At the N12 level, Cs₂KNaOI₂ (#71) ((001) biaxial strain, ε∥ = +2.4%, ε⊥ = 0) shows a calculated smallest direct gap of 1.537 eV.

According to revPBE0+SOC, La2YScO6 (P-6m2) has a calculated smallest direct gap of 3.828 eV.

At the hybrid DFT (HSE06) level, GaAl₆As₇ (#160) shows a calculated smallest direct gap of 2.235 eV and a hole mass (harmonic mean over directions) of 0.258 m_e.

According to hybrid DFT (HSE06), Fr₂Na₃I₂Br₃ (#12) has a calculated smallest direct gap of 4.552 eV.

In the lab, LaSeF (P4/nmm) shows a band gap of 2.3 eV (powder, diffuse reflectance). At the GW (G0W0@r2SCAN) level, LaSeF (#166) shows a calculated smallest direct gap of 3.788 eV.

At the r2SCAN+rVV10 level, ordered Al₀.₅Ga₀.₅Se (#8) shows a calculated smallest direct gap of 2.050 eV.

Experimentally, ZnS (4H, P63mc) at ambient pressure has a band gap of 3.85 eV. According to evGW@r2SCAN, 4H-ZnS (under 7.5 GPa) has a calculated smallest direct gap of 4.429 eV.

According to DD-PBE0, YHBrI (#186) (under 2 GPa) has a calculated smallest direct gap of 4.498 eV.